Computed values

Within HSE06@PBE, Rb5Cl3Br2 (space group Immm, No. 71) (+1% equibiaxial strain in (001), other strain components zero) is found to have a computed band gap of 5.65 eV.
water (space group P4_2nm, No. 102) was studied in r2SCAN+D3(BJ), where its computed band gap equals 6.39 eV. In experiments on H2O (ice, P63/mmc), the optical gap is 7.4 eV (ultraviolet absorption edge).
Within HSE06@PBE, Nb2Cs2I3Br3 (space group Amm2, No. 38) (-0.5% isotropic strain within the (001) plane) is found to have a computed band gap of 1.44 eV.
lead zirconium hafnium oxide (Pb3ZrHf2O9) (space group P4/mmm, No. 123) was studied in PBEsol, where its computed band gap equals 2.37 eV.
barium manganese vanadium oxide (Ba2MnVO6) (space group Pmm2, No. 25) was studied in HSE06, where its computed band gap equals 0.00 eV.
Within PBE, zinc-blende ZnS (space group F-43m, No. 216) is found to have a computed band gap of 2.22 eV. As measured, ZnS (F-43m) has a band gap of 3.6 eV (sphalerite, at Γ).
CdGeNP (space group P3m1) (at 2 GPa) was studied in r2SCAN, where its computed band gap equals 0.79 eV.
Within r2SCAN, cesium rubidium platinum chloride (CsRbPtCl6) (space group F-43m, No. 216) is found to have a computed band gap of 2.20 eV.
double perovskite cesium silver indium bromide was studied in HSE06, where its computed band gap equals 1.33 eV. Experiment gives it an optical gap of 2.36 eV (powder, diffuse reflectance).
YNiC2 (space group Amm2) (-3% biaxial strain in the (001) plane) was studied in LDA, where its computed band gap equals 0.00 eV.
Within PBEsol, magnesium zinc sulfide (Mg5ZnS6) (space group C2/m, No. 12) (+1% strain applied along the [100] axis) is found to have a computed band gap of 1.76 eV.
Within revPBE, Pb6OS5 (space group C2/m) is found to have a computed band gap of 0.35 eV.
Within HSE06, Na4Br3Cl (space group Pm-3m) (on the lattice of Ag4Br3Cl) is found to have a computed band gap of 5.79 eV.
Within HSE06@PBE, gallium aluminum arsenide (Ga3Al5As8) (space group P3m1, No. 156) (25% unlike-species pairs, P3m1 ordering) is found to have a computed band gap of 1.78 eV.
Within HSE06@PBE, tungsten molybdenum oxide (W2MoO9) (space group P-3m1, No. 164) (+2% isotropic strain within the (0001) plane) is found to have a computed band gap of 1.87 eV.
niobium tungsten molybdenum sulfide (NbWMo2S8) (space group Imm2, No. 44) (+1% equibiaxial strain in (010), other strain components zero) was studied in GFN1-xTB (tight binding) (remark: doubtful: it relaxed to a cell whose proportions differ from the given one's by over 8%), where its computed band gap equals 0.00 eV.